First-principles data

According to PBEsol, intermetallic PtCu<sub>3</sub> (space group Pm-3m, #221) has a mean atomic volume of 12 Å3/atom.
At the r2SCAN+rVV10 level, ZrSe2 (space group R3m) shows a mean atomic volume of 26 Å3/atom.
According to PBEsol, Hf<sub>6</sub>FeSe<sub>2</sub> (hafnium iron selenide) (space group P-62m, #189) has a mean atomic volume of 18 Å3/atom.
At the PET-MAD-S 1.6+D3(BJ) (machine-learned potential) level, FrCsPtH<sub>2</sub> (francium cesium platinum hydride) (space group I4mm, #107) (1/1 superlattice) shows a mean atomic volume of 27 Å3/atom.
At the HSE06 level, LiLuPdGe (lithium lutetium palladium germanide) (space group F-43m, #216) shows a mean atomic volume of 17 Å3/atom.
At the Tersoff (force field) level, Ge (space group P4<sub>3</sub>2<sub>1</sub>2, #96) shows a mean atomic volume of 22 Å3/atom. As measured, it has a volume of 20.45 Å³/atom (diffraction).
According to HSE06, Mg2Zn2SSe3 (space group Fmm2) (3 + 3 superlattice) has a mean atomic volume of 24 Å3/atom.
At the r²SCAN level, intermetallic Pd<sub>4</sub>AgAuSn<sub>2</sub> (space group P4/mmm, #123) (1/1 superlattice) shows a mean atomic volume of 17 Å3/atom.
At the r²SCAN level, NiSiGe (space group P4/nmm, #129) (1/1 superlattice) shows a mean atomic volume of 14 Å3/atom.
At the HSE06 level, Zn<sub>2</sub>Ni<sub>2</sub>SrBaSi<sub>4</sub> (space group C222, #21) shows a mean atomic volume of 18 Å3/atom.
According to r²SCAN, Ti2SeS (space group P-6m2) (2 + 2 superlattice) has a mean atomic volume of 16 Å3/atom.
At the PBEsol level, SrCaNb<sub>2</sub>O<sub>6</sub> (strontium calcium niobium oxide) (space group P4/mmm, #123) (1/1 superlattice) shows a mean atomic volume of 13 Å3/atom.